DFT results

1. cubic BAs in F-43m: PBEsol volume per atom 14 Å³ per atom; vs measured: volume 13.63 Å³/atom (diffraction)
2. Cu5Zr in F-43m: EAM (force field) volume per atom 13 Å³ per atom
3. Ge2Si5C5 in Cm: rVV10 formation energy 0.6 eV per atom
4. HgPb5Se5Te in P3m1: WC (remark: doubtful: it includes the strain energy of another functional's geometry) formation energy -0.3 eV per atom
5. TiCo6SiGe5 in P6mm, +1.5% uniaxial strain along [0001]: MACE-MPA-0 (machine-learned potential) volume per atom 13 Å³ per atom
6. hexagonal WO3 in P6/mmm: PET-OMat-S (machine-learned potential) Voigt–Reuss–Hill shear modulus 110.4 GPa, VRH Young's modulus 272.0 GPa, ν_VRH 0.232, polycrystalline longitudinal elastic wave velocity vl 7.175 km/s, transverse acoustic velocity vT in polycrystalline form 4.237 km/s, elastic-constant Debye temperature TD 558.7 K; vs measured: WO3 (phase not stated): Debye temperature 380 K (1 to 55 K, calorimetric, heat capacity)
7. CuTa in R-3m, +0.75% biaxial strain in the (0001) plane: PBEsol density of electronic states g(E) within roughly 0.2 eV on either side of the Fermi level 0.760 states/eV per atom, Fermi velocity averaged over the Fermi surface 5.314 10⁵ m/s, mean in-plane stress σ∥ (positive = tensile) 2.641 GPa
8. Mo2W2SSe7 in P3m1, -1.5% biaxial strain in the (0001) plane: PET-MAD-S 1.6+D3(BJ) (machine-learned potential) volume per atom 20 Å³ per atom
9. InScN2 in Fd-3m: PBEsol calculated energy gap 1.6 eV
10. NbHfO4 in C2/m: SevenNet-0+D3(BJ) (machine-learned potential) (remark: without LO-TO splitting) highest optical phonon frequency at Γ 793 cm^-1
11. NbScO4 in Pmn21: LAK (remark: doubtful: it includes the strain energy of another functional's geometry) formation energy -3.2 eV per atom
12. SnGe2SiO8 in C2/m, +1% biaxial strain in the (001) plane: MACE-MPA-0 (machine-learned potential) energy relative to the unstrained structure 2.333 meV per atom, mean in-plane stress σ∥ (positive = tensile) 3.735 GPa